Simulation summary

* WMoN2 (space group P3m1), neutral Mo vacancy, 36-atom cell: r2SCAN density of states within about 0.4 eV of the Fermi energy 0.491 states/eV per atom
* Ga₅Sb₃PAs (space group P1, triclinic): PET-OMat-S+D3(BJ) (machine-learned potential) ΔH_f -0.17 eV atom⁻¹
* Co3NiSi8 (space group Pm-3m), neutral Si vacancy, 24-atom cell, from the pure elements: LAK (remark: doubtful: it includes the strain energy of another functional's geometry) formation energy 2.23 eV
* VSe₂ (space group P3̄m1, trigonal), two-dimensional crystal, 4L: PBE+D3(BJ) (remark: not the ground state) cleavage energy 0.62 J/m2
* VNbO₄ (space group Imm2, orthorhombic): PBEsol density of states within about 0.4 eV of the Fermi energy 0.306 states/eV per atom, degree of spin polarisation around E_F 63.80 %, maximum site-projected spin moment 1.149 μ_B
* CdZn₅S₃Se₃ (space group P3m1, trigonal): HSE06 calculated widest DOS gap near the Fermi level E_F 1.865 eV, calculated gap between the highest occupied and lowest unoccupied levels 1.865 eV
* La₂CoNi(112̄0) (space group R3m, rhombohedral), 6.0 Å slab: PBEsol (remark: doubtful: the cell's symmetry or starting geometry may have kept it from a lower structure) workfunction 2.45 eV
* hcp Pb(101̄0) (space group P6₃/mmc, hexagonal), 14.9 Å slab: rev-vdW-DF2 workfunction 3.99 eV; vs observed: Pb (Fm-3m): work function 4.14 eV (photoelectric)
* Ag (space group Fm-3m), (001) surface, 12.0 Å film: PBE workfunction 4.01 eV; vs observed: work function 4.64 eV (fcc, single crystal, (001) face)
* HfZrO4 (space group I41/a): r2SCAN unit cell dimension a 5.066 Å, c-axis lattice parameter 10.40 Å
* BeSe (space group P63mc), neutral Se vacancy, under -3% of biaxial strain in the (0001) plane, 36-atom cell, Se-rich: MACE-MPA-0+D3(BJ) (machine-learned potential) formation energy 3.83 eV
* CoP (space group Pnma, orthorhombic): PBE density of states within about 0.2 eV of the Fermi energy 0.509 states/eV per atom
* BaCaAl₈ (space group Cmmm, orthorhombic): rSCAN density of states within about 0.4 eV of the Fermi energy 0.259 states/eV per atom
* ZrSiN₂F₂(010) (space group Fdd2, orthorhombic), 7.4 Å slab: PBEsol electron affinity 3.23 eV
* Sb₄Se₃Te₃, Bi_Te (site 2 of 3) in a sheet, dopant: Bi, 16.7%: HSE06 (remark: doubtful) workfunction 4.88 eV
* ScInN₂, (010)-oriented film, around 8 Å thick, {110} surface in the parent cubic setting, substitutional Ga on the outermost Sc sites: PBEsol average distance from each atom to its closest neighbor 2.151 Å, vertical distance between the top and bottom atoms 6.535 Å, distance from a substituted site to the nearest host atom in the film 2.033 Å
* ilmenite-type LiNbO₃ (space group R3̄, rhombohedral), neutral V_Nb, 40-site supercell, all Δμ = 0 relative to the elemental phases: PBEsol formation energy 16.59 eV
* TiGeSi(110) (space group F222, orthorhombic), 4.3 Å slab: PBE (remark: doubtful) workfunction 3.89 eV
* NaCl-type ThS: r2SCAN volume per atom 23.4 Å³/atom; vs observed: volume 22.93 Å³/atom (diffraction)
* ZrRuNiSi₂(100) (space group I4̄m2, tetragonal), 5.8 Å slab: PBE average distance from each atom to its closest neighbor 2.405 Å, extent of the slab's atomic coordinates along the surface normal 4.112 Å, minimum atomic pair distance r_min 2.265 Å
* HfSnZr2O6S2 (space group Fmm2), Cu substituting for Zr, 1 in 4: PBEsol energy of substitution 8.56 eV
* MoP₂(100) (space group C2/m, monoclinic), 14.7 Å slab: PBEsol calculated band gap E_g 0.00 eV; vs observed: bulk MoP2 (orthorhombic Cmc21): band gap 0 eV (metallic, no gap)
* GeSi₂C₂Sn(100) (space group I4̄m2, tetragonal), 3.5 Å slab: r2SCAN (remark: doubtful: it includes the strain energy of another functional's geometry) surface energy γ 0.91 J/m2
* Ga2Al3P2As3 (space group Cm): PBE+D3 (remark: doubtful) CBM effective mass 0.34 m_0
* antifluorite Li₂S, Zn_Li, 1 of 32 replaced: LDA+U cell spin magnetic moment 0.998 μ_B, maximum site-projected spin moment 0.246 μ_B
* NbW₂C₂N (space group P3m1, trigonal), neutral Cᵢ, 24-site supercell, all Δμ = 0 relative to the elemental phases: PBEsol (remark: doubtful: it includes the strain energy of another functional's geometry) formation energy 4.39 eV
* TaNbC(112̄0) (space group P3m1, trigonal), 4.7 Å slab: PBE (remark: doubtful: it includes the strain energy of another functional's geometry) surface energy γ 3.17 J/m2
* InAl₂N₃ (space group P3m1, trigonal), Ga_Al (site 1 of 4), 1 of 12 replaced: PBEsol calculated widest DOS gap near the Fermi level E_F 0.579 eV, calculated gap between the highest occupied and lowest unoccupied levels 0.579 eV
* Pt2GeSi (space group Pmn21), (100) surface, 7.2 Å film: LDA average distance from each atom to its closest neighbor 2.387 Å, extent of the slab's atomic coordinates along the surface normal 5.800 Å, minimum atomic pair distance r_min 2.324 Å
* CsCl-type MgPd (space group Pm-3m), neutral Pd vacancy, 32-atom cell: r2SCAN avg. 1NN radial relaxation around the defect (+ outward, − inward) -0.034 Å, maximum displacement of a host atom from its unrelaxed position 0.043 Å
* C49 TiSi2 (space group Cmcm), (001) surface, 10.7 Å film: PBEsol surface energy γ 1.80 J/m2
* Ga3P2As (space group I-4m2), (100) surface, 7.7 Å film: r2SCAN IP 5.42 eV